Formula	Space group	experiment	Theory	Result
CaMgSi2O6	C2/c	volume 10.93 Å³/atom (10 K, diffraction)	DFT-r2SCAN	V/N 12.4 Å³ per atom
NH4Li(H2PO4)2	P2_1/c	-	r²SCAN+rVV10	electron band mass 0.53 m_0
Nb3CrFe8	R3m	-	DFT-r2SCAN	maximum ρλ over the transport axes 25.9 ×10⁻¹⁶ Ω m²; current spin polarization -32 %
Co2GeO3	P-1	-	r²SCAN+U shifted to the HSE06 gap	long-wavelength refractive index 2.23; ε_∞ 4.95; real part of the complex refractive index at 589 nm 2.36; long-wavelength Δn 0.212; birefringence at a wavelength of 589 nm 0.291; optical absorption edge at 1 μm⁻¹ (direct transitions only) 2.89 eV